Simulation summary

monoclinic Ge4SeTe3 in C2/m, at 2 GPa by r2SCAN => volume 24.6 A^3/atom
tetragonal SnSi3 in P-4m2, +1% biaxial strain in the (110) plane by GFN1-xTB (tight binding) => volume 24.3 A^3/atom
trigonal WMoS2Se2 in P-3m1, -0.5% uniaxial strain along [1-100] by GFN1-xTB (tight binding) (remark: doubtful: it relaxed to a cell whose proportions differ from the given one's by over 8%) => volume 18.2 A^3/atom
GdRhC2 in P41 by PBE+U => volume 14.2 A^3/atom
Pb2ZrTiO6 in R3m by r2SCAN => volume 13.5 A^3/atom
trigonal MgCdZn2S4 in P3m1, P3m1 order with 20% unlike pairs by PET-OMat-S (machine-learned potential) => volume 22.4 A^3/atom
monoclinic SnPtS2Te2 in Cm by PET-MAD-S 1.6 (machine-learned potential) => volume 26.9 A^3/atom
monoclinic Cd4HgZnS6 in Cm by PBE => volume 25.2 A^3/atom
CrMnO4 in Cmmm by PBE => volume 9.5 A^3/atom [experimental value: CrMnO4 (Cmcm): volume 12.84 Å³/atom (298 K, diffraction)]
hexagonal HfB2 by LDA => volume 9.6 A^3/atom [experimental value: volume 9.90 Å³/atom (diffraction)]
Pt2GeSi in Pmn21, +3% biaxial strain in the (001) plane by PBE => volume 16.6 A^3/atom
hexagonal Zr4AlPb in P-6m2 by PBEsol => volume 21.1 A^3/atom
rhombohedral Zr5C2O3 in R-3m by MACE-MPA-0 (machine-learned potential) => volume 12.7 A^3/atom
trigonal InGaBiCl in P3m1 by rev-vdW-DF2 => volume 30.0 A^3/atom
CdZnSeTe in P3m1 by SevenNet-l3i5 (machine-learned potential) => volume 29.8 A^3/atom
monoclinic CuC5N3H4S in P2_1, at 2 GPa by r²SCAN+D3(BJ) => volume 10.3 A^3/atom [experimental value: CuC5N3H4S (P21) at ambient pressure: volume 12.08 Å³/atom (293 K, diffraction)]
tetragonal MgCu6Zn in P4/mmm by r2SCAN => volume 12.4 A^3/atom
cubic CsPbCl3 in Pm-3m by SevenNet-0 (machine-learned potential) => volume 37.8 A^3/atom [experimental value: volume 35.22 Å³/atom (diffraction)]
Ga3Al3Sb3Bi2As in Cm by PET-MAD-S 1.6 (machine-learned potential) => volume 28.9 A^3/atom
fluorite CaF2 by PBE => volume 14.0 A^3/atom [experimental value: volume 13.50 Å³/atom (100 K, diffraction)]
hexagonal ZnTe in P6_3mc, -2% biaxial strain in the (0001) plane by LDA => volume 27.2 A^3/atom [experimental value: unstrained ZnTe (F-43m): volume 28.22 Å³/atom (diffraction)]
rhombohedral Mg5S4Se in R3m by vdW-DF-cx => volume 24.1 A^3/atom
trigonal Pb2SeTe in P3m1 by LDA => volume 37.0 A^3/atom
cubic TiMoIr4 in F-43m by PET-OMat-S (machine-learned potential) => volume 15.8 A^3/atom